{"formula": "CeNa₃Br₆", "sg": "C2", "xc": "r2SCAN+U", "volume [A^3/atom]": 32.7}
{"formula": "PaK₂RbI₈", "sg": "P2/m", "xc": "r2SCAN+rVV10", "volume [A^3/atom]": 46.6}
{"formula": "CdIn2I2Cl2", "sg": "C2/m", "xc": "r2SCAN+rVV10", "volume [A^3/atom]": 32.7}
{"formula": "ZrMgSc", "sg": "P4/nmm", "xc": "r²SCAN", "volume [A^3/atom]": 23.4}
{"formula": "GaZn₂PtLa", "sg": "Imm2", "xc": "r²SCAN", "volume [A^3/atom]": 19.6}
{"formula": "Al₇NiLa₂", "sg": "I4₁md", "xc": "r²SCAN", "volume [A^3/atom]": 20.1}
{"formula": "RuMnYC₂", "sg": "I4̄m2", "xc": "r²SCAN", "volume [A^3/atom]": 12.8}
{"formula": "PdBiS", "sg": "P2₁3", "xc": "r²SCAN", "volume [A^3/atom]": 21.3}
{"formula": "Zr₅Ge₃O", "sg": "P6₃/mcm", "xc": "r²SCAN", "volume [A^3/atom]": 17.3}
{"formula": "CuBF₅", "sg": "C2/c", "xc": "r2SCAN+U", "volume [A^3/atom]": 12.2}
{"formula": "Mg3Zr2In3", "sg": "Pmmm", "xc": "r²SCAN", "volume [A^3/atom]": 21.4}
{"formula": "Na₂KCs₃I₆", "sg": "C2/m", "xc": "r2SCAN+rVV10", "volume [A^3/atom]": 45.2}
{"formula": "NiAg₇F₁₂", "sg": "R3̄", "xc": "r2SCAN+U", "volume [A^3/atom]": 20.3}
{"formula": "ZnYFrSe₃", "sg": "Cmcm", "xc": "r2SCAN+rVV10", "volume [A^3/atom]": 30.4}
{"formula": "β-Ba₃Ge₄", "sg": "P4₂/mnm", "xc": "r²SCAN", "volume [A^3/atom]": 32.3, "expt.": "volume = 31.93 Å³/atom (diffraction)"}
{"formula": "La5Ga3", "sg": "P4/ncc", "xc": "r²SCAN", "volume [A^3/atom]": 30.1, "expt.": "volume = 30.02 Å³/atom (diffraction)"}